* Ni2AgCu2Al5 (space group C2/m): SevenNet-0 (machine-learned potential) volume 14 Å³/atom
* CaHgAl4Ge2 (space group R-3m): BEEF-vdW volume 22 Å³/atom
* Fe4Ni5 (space group I4/m): PBEsol volume 11 Å³/atom
* ruthenium tetroxide (space group C2/c), pressure: 3 GPa: r²SCAN+D3(BJ) volume 13 Å³/atom
* HfRuGe (space group Pnma), +1% biaxial strain in the (100) plane: PBEsol volume 16 Å³/atom
* Sc5Ru4In (space group P4/mmm): HSEsol+SOC volume 17 Å³/atom
* TiTa2Al2 (space group P4/mbm): HSE12 volume 17 Å³/atom
* C23H11F5Te2S2 (space group P-1): HSE06+D3(BJ) volume 12 Å³/atom
* ordered Sn0.5625Si0.4375 (space group P3m1): MACE-MPA-0 (machine-learned potential) volume 28 Å³/atom
* InSb (space group Cmcm), +1% biaxial strain in the (010) plane: PBEsol volume 27 Å³/atom [experiment: unstrained InSb (F-43m): volume = 33.98 Å³/atom (diffraction)]
* Pd3Pt2Fe3 (space group R-3m): r2SCAN (remark: not the ground state) volume 14 Å³/atom
* Ca2MnCrF10 (space group P-1), at 6 GPa: HSE06 volume 13 Å³/atom
* Mo3Co3Cu (space group R3m), pressure: 4 GPa: r2SCAN (remark: doubtful) volume 13 Å³/atom
* CoPd5 (space group P-6m2), +0.8% biaxial strain in the (0001) plane: SevenNet-0 (machine-learned potential) volume 15 Å³/atom
* double perovskite strontium yttrium tantalate, pressure: 8 GPa: r2SCAN volume 13 Å³/atom [experiment: Sr2YTaO6 (P21/c) at ambient pressure: volume = 14.04 Å³/atom (293 K, diffraction)]
* CsUCuSe3 (space group Cmcm), ε_biax = +0.5% in the (100) plane: PBEsol volume 28 Å³/atom [experiment: unstrained CsUCuSe3 (Cmcm): volume = 29.22 Å³/atom (153 K, diffraction)]